Simulation summary

B2 TiNi (space group Pm-3m) / DFT (PBE) / net moment 0.00 μB/atom
CaTiN2 (space group P4/nmm) / DFT (r2SCAN) / net moment 0.00 μB/atom
lanthanum zinc titanate (space group I4/m) / DFT (r2SCAN) / net moment 0.00 μB/atom
fcc mercury / DFT (r2SCAN) / net moment 0.00 μB/atom
Y3CoAl3Si2 (space group P-62m) / DFT (r2SCAN) / net moment 0.00 μB/atom
YPtAs (space group P6_3mc) / DFT (r2SCAN) / net moment 0.00 μB/atom
lanthanum disilicate (space group C2/m) / DFT (PBE) / net moment 0.00 μB/atom
MgBe2Cl6 (space group Fdd2) / DFT (PBE) / net moment 0.00 μB/atom
LuFe2O4 (space group P2/m) / r2SCAN+U+rVV10 / net moment 0.00 μB/atom; vs measured: LuFe2O4 (R-3m): net moment 0.414 μB/atom (a saturated moment, from the magnetisation)
KFe(SeO4)2 (space group C2/m) / r2SCAN+U / net moment 0.00 μB/atom
(C4H14N2)(ClO4)2 (space group C2/m) / r2SCAN+D4 / net moment 0.00 μB/atom
Ni3Al6Si (space group R-3m) / DFT (PBE) / net moment 0.00 μB/atom
cubic Laves phase ScIr2 / DFT (PBE) / net moment 0.00 μB/atom
BaMnFe3O7 (space group P3) / r2SCAN+U / net moment 0.08 μB/atom
YNiIr2Si2 (space group Imma) / DFT (r2SCAN) / net moment 0.00 μB/atom
NaNd2RuO6 (space group P21/c) / DFT (r2SCAN) (remark: 4f moments left out) / net moment 0.00 μB/atom
rocksalt indium antimonide (space group Fm-3m) / DFT (r2SCAN) / net moment 0.00 μB/atom
LiBiO2 (space group C2/c) / hybrid DFT (HSE06) / net moment 0.00 μB/atom
Th2Re3Mn (space group P63/mmc) / DFT (r2SCAN) / net moment 0.00 μB/atom
gadolinium borate (space group Pnma) / r2SCAN+rVV10 (remark: the magnetic order is undecided) / net moment 0.00 μB/atom; vs measured: GdBO3 (C2/c): saturation moment per atom 1.32 μB (powder, 2 K, magnetisation saturated in 9 T)
CsOsTeO6 (space group P4_122) / HSE06+D3 / net moment 0.00 μB/atom
sodium hydroxide (space group P4_122) / DFT (PBE) / net moment 0.00 μB/atom
potassium triiodide (space group P-1) / DFT (PBE) / net moment 0.00 μB/atom
ScMg3 (space group Fm-3m) / DFT (r2SCAN) / net moment 0.00 μB/atom